First-principles data

We ran PBEsol on indium gallium arsenide (InGa2As3) (space group P3m1) and found that its E_f is -0.24 eV/atom.

When lutetium scandium aluminum oxide (LuScAl2O6) (space group R3) is calculated with HSE06, the calculated bandgap energy is 6.77 eV.

In the lab, YTaO4 (phase not stated) shows a density of 7.5 g/cm³ (Nb-activated phosphor). When yttrium tantalate (YTaO4) (space group Pmn21) is calculated with PBEsol, the unit-cell parameter a is 3.985 Å, the b is 6.556 Å, the unit-cell parameter c is 9.967 Å, the mass density is 4.257 g/cm³ and the average nearest-neighbor distance is 1.938 Å.

When unstrained FeSi (cubic B20, P213) is measured, the band gap is 0.07 eV (single crystal, infrared reflectivity). When naquite (iron monosilicide) (+2% biaxial strain in the (111) plane) is calculated with LDA (VWN) (remark: doubtful: the gap is so narrow that the bands may be crossed or inverted), the calculated bandgap energy is 0.09 eV.

Experimentally, PbF2 (Fm-3m) at ambient pressure has a highest zone-centre phonon of 257 cm⁻¹ (300 K, Raman scattering). We ran PBEsol on beta-lead fluoride (at 2.5 GPa) (remark: without LO-TO splitting) and found that its ω_max(Γ) is 264 cm-1.

When potassium zinc sulfide (K6ZnS4) (space group P63mc) (+1.5% uniaxial strain along [11-20], other dimensions held) is calculated with MACE-MPA-0 (machine-learned potential), the strain energy is 0.808 meV per atom and the stress along the uniaxial loading direction (positive for tension) is 0.578 GPa.

We ran PBE on gallium nitride (GaN) (+4.5% biaxial strain in the (0001) plane, other dimensions held) and found that its average nearest-neighbor distance is 2.003 Å, its minimum distance from N to its nearest neighbors is 2.003 Å and its d_max from N to its first coordination shell is 2.038 Å.

Experimentally, LiF (Fm-3m) has a volume of 8.17 Å³/atom (diffraction). When lithium fluoride (LiF) is calculated with LDA, the mean atomic volume is 7.7 Å^3/atom.